Calculations on Cd4SSeTe2 (R3m) with PBEsol+D3(BJ) yield a computed gap between filled and empty levels of 0.000 eV.
With PBEsol0, we obtain for the Bi_Se defect (site 4 of 4) in CdMn3Se4 (P3m1) (doped with 6.25% bismuth and biaxially strained by +2.4% in the (0001) plane) a computed gap between filled and empty levels of 0.000 eV, a net spin moment of the cell of 59 μB and a largest spin moment on one atom of 4.545 μB.
Calculations on the As_Ge defect (next to 2 Ge and 2 Si) in SiGe (I-4m2) (biaxial ε∥ = -0.8% on (001), doping level 1/15) with GGA-PBEsol yield a computed gap between filled and empty levels of 0.000 eV.
Calculations on the Fe_Cd defect in CdCr2S4 (I41/amd) (1/4 substitution) with GGA-PBEsol yield a computed gap between filled and empty levels of 0.000 eV.
With GGA-PBE, we obtain for the O_N defect (next to 3 Al and 1 In) in InAlN2 (Pmn21) (O doping level: 25%) a computed gap between filled and empty levels of 0.000 eV.
With AM05, we obtain for a neutral N vacancy (site 3 of 8) in Sn2Si3GeN8 (Pm) (28-atom cell) a computed gap between filled and empty levels of 0.000 eV.
Calculations on P substituting for Te in tetradymite-type Sb2SeTe2 (R-3m) (under +2% of biaxial strain in the (0001) plane, 25% P) with LAK yield a computed gap between filled and empty levels of 0.000 eV.
Calculations on the Sb_S defect (site 1 of 5) in HfSn2S5Se (P3m1) (Sb doping level: 20%) with GGA-PBE yield a computed gap between filled and empty levels of 0.000 eV.
Calculations on In7GaN8 (P3m1) with SCAN yield a computed gap between filled and empty levels of 0.079 eV.
With DFT-LDA, we obtain for Si substituting for Se in Se (P3121) (1 in 27) a computed gap between filled and empty levels of 0.000 eV.
Calculations on the P_C defect in C (Fmmm) (1/48 substitution) with PBE+rVV10L yield a computed gap between filled and empty levels of 0.000 eV.
Calculations on the Sb_Sn defect (site 1 of 2) in Zr2Sn2S7Se (P3m1) (Sb doping level: 16.7%) with HSEsol (remark: doubtful: the step to a band edge, which was taken from another method's bands, may not hold here) yield a computed gap between filled and empty levels of 0.000 eV.
With MS2, we obtain for the Ga_In× defect (site 2 of 3) in In3Ga4As7 (Cm) (42 atoms per supercell) a computed gap between filled and empty levels of 0.000 eV.
Calculations on the I_Te defect (next to 3 Ge and 3 Sb) in GeBi2Sb2Te7 (P-3m1) (1/21 substitution) with DFT-LDA yield a computed gap between filled and empty levels of 0.000 eV.
Calculations on Ga3Sb2As (Imm2) with GGA-PBEsol yield a computed gap between filled and empty levels of 0.000 eV.
With AM05, we obtain for the B_Si defect (site 4 of 7) in Sn2GeSi7 (Cm) (B doping level: 14.3%) a computed gap between filled and empty levels of 0.000 eV.
With GGA-PBEsol, we obtain for the Ru_In defect in In2AlP3 (I-4m2) (1/10 substitution) (remark: doubtful: the moment doesn't fit the electron count, so bands are partly filled on this k-mesh) a computed gap between filled and empty levels of 0.000 eV.
With DFT-LDA, we obtain for the Vac_P× defect in FePI (Pmn21) (24 atoms per supercell) (remark: doubtful: the moment doesn't fit the electron count, so bands are partly filled on this k-mesh) a computed gap between filled and empty levels of 0.000 eV.
With DFT-LDA, we obtain for a neutral Ir vacancy in IrCoSi2 (P21) (32-atom cell) a computed gap between filled and empty levels of 0.000 eV.
With HSEsol, we obtain for the Sb_As defect (next to 3 As, 2 Hf and 3 Mo) in HfMoAs4 (Cm) (1/24 substitution) a computed gap between filled and empty levels of 0.118 eV.
Calculations on the Ga_Sn defect (4-fold site) in SnSi2CGe2 (P3m1) (Ga doping level: 16.7%) with HSE yield a computed gap between filled and empty levels of 0.000 eV.
With GGA-PBE, we obtain for CdZn2O3 (P3m1) a computed gap between filled and empty levels of 0.099 eV.
With GGA-PBE, we obtain for the Ta_Ge defect in GeSSe (P3m1) (1/9 substitution) a computed gap between filled and empty levels of 0.000 eV.
Calculations on the Vac_In× defect (site 4 of 5) in In5AlP2As4 (Pm) (24 atoms per supercell) with PBEsol+D3(BJ) yield a computed gap between filled and empty levels of 0.000 eV.
With HSE, we obtain for the P_As defect (site 2 of 3) in Ga2Al2As3Bi (Pm) (1/12 substitution) (remark: doubtful: the step to a band edge, which was taken from another method's bands, may not hold here) a computed gap between filled and empty levels of 0.000 eV.
Calculations on the Pb_Al defect in AlB2P3 (P3m1) (1/4 substitution) with GGA-PBE yield a computed gap between filled and empty levels of 0.000 eV.
Calculations on the N_P defect in Ga3PAs2 (Cm) (1/6 substitution) with GGA-PBE yield a computed gap between filled and empty levels of 0.107 eV.
With PBE+D3(BJ), we obtain for the Ge_i× defect in HfGeTe4 (Cmc21) (36 atoms per supercell) a computed gap between filled and empty levels of 0.000 eV.
With MS2, we obtain for the Pb_In defect (site 3 of 3) in In5P3As2 (Cm) (1/15 substitution) a computed gap between filled and empty levels of 0.000 eV.
With GGA-PBE, we obtain for the Cu_i× defect in Si-I (32 atoms per supercell) a computed gap between filled and empty levels of 0.000 eV and a computed widest gap near the Fermi level of 0.261 eV. In the lab, undoped Si (diamond cubic, Fd-3m) shows a band gap of 1.1 eV.
With PW91, we obtain for As substituting for S in 2H-MoS2 (P63/mmc) (under +1.5% of biaxial strain in the (0001) plane, 1 in 16) a computed gap between filled and empty levels of 0.000 eV.
With HSE06@PBE, we obtain for the Vac_S× defect (site 1 of 2) in In3GaSe2S2 (P3m1) (32 atoms per supercell) a computed gap between filled and empty levels of 0.918 eV.